HfNi3 in Pmmn; DFT (PBEsol); theoretical band gap E_g 0.00 eV
Sc6O5 in C2/m, (010) surface, 4.7 Å film; hybrid DFT (HSE06); theoretical band gap E_g 0.00 eV
Hf2TiSnS4Se4 in C2/m; rev-vdW-DF2; theoretical band gap E_g 0.00 eV
SrLaPt2P2 in P-3m1, #164, (11-20) surface, t_film = 4.1 Å; HISS; theoretical band gap E_g 0.00 eV
SrHOCl in P63mc, #186; hybrid DFT (HSE06); theoretical band gap E_g 6.55 eV
PoGa2Se4 in I4/m, #87; N12-SX; theoretical band gap E_g 2.21 eV
CaZnPH in P63mc, #186, (11-20) surface, t_film = 4.0 Å; HISS; theoretical band gap E_g 3.26 eV
ZrS3 in P21/m, sheet, 1 layer; HISS; theoretical band gap E_g 2.42 eV [lab value: bulk ZrS3 (P21/m): band gap 1.91 eV]
ScWN3 in P21/m, #11, (010) surface, t_film = 5.2 Å; DFT (PBEsol); theoretical band gap E_g 1.09 eV
In8Sn3 in C2/m, #12, (110) surface, t_film = 13.0 Å; DFT (r2SCAN); theoretical band gap E_g 0.00 eV
Cs4TeHI in I4mm, #107; hybrid DFT (HSE06); theoretical band gap E_g 2.95 eV
Mg5Zn4Al4 in I4/m, #87, (101) surface, t_film = 7.6 Å; SOGGA; theoretical band gap E_g 0.00 eV